DFT results

- KGeTe₃ (001) in P1̄, triclinic, 6.5 Å film: N12 E_vac − E_VBM 3.4 eV
- WO₃ in Pm3̄m, cubic, substitutional copper on the tungsten site, 25% Cu: AM05 (remark: doubtful: a missing or small moment may come from starting with too little spin, or none) calculated occupied-unoccupied gap 0.000 eV
- Mg₂Rh in P6̄2m, hexagonal: PET-OMat-S (machine-learned potential) elastic modulus C44 28.34 GPa, polycrystalline Poisson's ratio ν (Hill average) 0.325, longitudinal sound speed in the polycrystalline material 4.974 km/s, transverse sound velocity vt of the polycrystalline aggregate 2.534 km/s, Debye temperature from elastic wave velocities 327.5 K
- Heusler Co2MnGa in Fm-3m, Re substituting for Mn, 25% Re: PBEsol+DMFT largest screened d-shell local moment in the paramagnetic phase 3.449 μ_B, highest instantaneous on-site magnetic moment of the d electrons 3.626 μ_B
- NbPtGe in Pnma: DFT-r2SCAN lattice parameter a 6.524 Å, lattice parameter b 3.903 Å, cell length c 7.553 Å, D_calc 12.45 g/cm3, average nearest-neighbour interatomic distance 2.526 Å, shortest interatomic distance 2.440 Å [experimental value: a = 6.447, b = 3.927, c = 7.502 Å (powder XRD, on the paper's own axes)]
- brownmillerite Sr₂In₂O₅ in Ima2, orthorhombic, substitutional potassium on the strontium site, 12.5% K: r2SCAN+D4 (remark: doubtful: the moment doesn't fit the electron count, so bands are partly filled on this k-mesh) cell spin magnetic moment 0.667 μ_B, maximum spin magnetic moment on a single atom 0.109 μ_B
- IrAl₃ in P6₃/mmc, hexagonal, substitutional cobalt on the iridium site, 25% Co: rMGGAC D(E) averaged from about 0.4 eV below to about 0.4 eV above EF 0.181 states/eV per atom
- Nb₂C in P3̄m1, trigonal, substitutional gold on the niobium site, 1 in 18: SCAN+rVV10 D(E) averaged from about 0.4 eV below to about 0.4 eV above EF 0.380 states/eV per atom